Simulation summary

rhombohedral Ga2LaYO6 in R32
functional: MACE-MPA-0 (machine-learned potential)
mean atomic volume: 11.8 A^3/atom

cubic ZnCd3Te4 in P-43m
functional: Stillinger-Weber (force field)
mean atomic volume: 32.5 A^3/atom

orthorhombic WZr3Se8 in Pmm2
functional: GFN1-xTB (tight binding)
remark: doubtful: it relaxed to a cell whose proportions differ from the given one's by over 8%
mean atomic volume: 22.6 A^3/atom

SnPtS2Se2 in Pm
functional: MACE-MPA-0+D3(BJ) (machine-learned potential)
mean atomic volume: 21.8 A^3/atom

half-Heusler TaFeSb in F-43m
functional: PBEsol
mean atomic volume: 17.0 A^3/atom

monoclinic InGaAl2O6 in Cm
functional: SevenNet-l3i5 (machine-learned potential)
mean atomic volume: 11.2 A^3/atom

tetragonal HfSnSi2O8 in I-4m2
functional: PBE
mean atomic volume: 11.0 A^3/atom

cubic NaBiF6 in Fm-3m
functional: SevenNet-0 (machine-learned potential)
mean atomic volume: 20.1 A^3/atom
lab value: NaBiF6 (R-3): volume 16.36 Å³/atom (diffraction)

hexagonal SnO2 in P6_222
functional: rigid-ion Morse (force field)
mean atomic volume: 24.0 A^3/atom
lab value: SnO2 (P42/mnm): volume 11.92 Å³/atom (diffraction)

trigonal InGa4AlN6 in P3
functional: r2SCAN
mean atomic volume: 11.9 A^3/atom

trigonal BaSr2Sn3O9 in P-3m1
functional: PBE+D3(BJ)
mean atomic volume: 14.2 A^3/atom

orthorhombic Ti2SO in Imm2
functional: PBEsol
mean atomic volume: 12.2 A^3/atom

orthorhombic Mn2Fe3 in Fmmm
functional: PBEsol
mean atomic volume: 10.7 A^3/atom

rhombohedral SrCaSTe in R3m
functional: SevenNet-0 (machine-learned potential)
mean atomic volume: 30.4 A^3/atom

orthorhombic SnSi3 in Fmm2
functional: PBE
mean atomic volume: 25.3 A^3/atom

tetragonal CsRbAgSbI6 in P4mm
functional: LAK
mean atomic volume: 46.2 A^3/atom

orthorhombic Ce2SiGe in Pmn2_1
functional: MACE-MPA-0 (machine-learned potential)
mean atomic volume: 23.8 A^3/atom

tetragonal InGaTe5 in I-4
functional: PBEsol
mean atomic volume: 31.7 A^3/atom

monoclinic LaYTa2O8 in P2
functional: PBE
mean atomic volume: 13.3 A^3/atom

tetragonal BaCdPF in P4/nmm
functional: SevenNet-l3i5 (machine-learned potential)
mean atomic volume: 23.2 A^3/atom

monoclinic HfNbS4 in P2/m
functional: PBE+D3(BJ)
mean atomic volume: 19.7 A^3/atom

Mo in Im-3m
functional: PBEsol
mean atomic volume: 15.3 A^3/atom
lab value: volume 15.57 Å³/atom (diffraction)

1H-CaAlSi
functional: PBE
mean atomic volume: 22.5 A^3/atom

CdSnO3 in C2/m
functional: optB88-vdW
mean atomic volume: 14.2 A^3/atom

Ti3TaNbRu5 in Pm
functional: MACE-MPA-0 (machine-learned potential)
mean atomic volume: 15.1 A^3/atom

Ge
functional: SCAN
mean atomic volume: 22.8 A^3/atom
lab value: volume 22.63 Å³/atom (diffraction)

trigonal CdZnO2 in P3m1
functional: r2SCAN
mean atomic volume: 13.9 A^3/atom

monoclinic Ta2TiC3 in C2/m
functional: PBEsol
mean atomic volume: 10.6 A^3/atom

orthorhombic Fe2PtPd in Pmmm
functional: PET-OMat-S (machine-learned potential)
mean atomic volume: 13.1 A^3/atom

tetragonal HfS2 in I-42d
functional: PBE
mean atomic volume: 32.5 A^3/atom

orthorhombic BaSrZr2O6 in Cmcm
functional: PBE
mean atomic volume: 14.7 A^3/atom

cubic Ga4Sb3P in P-43m
functional: PBE
mean atomic volume: 27.5 A^3/atom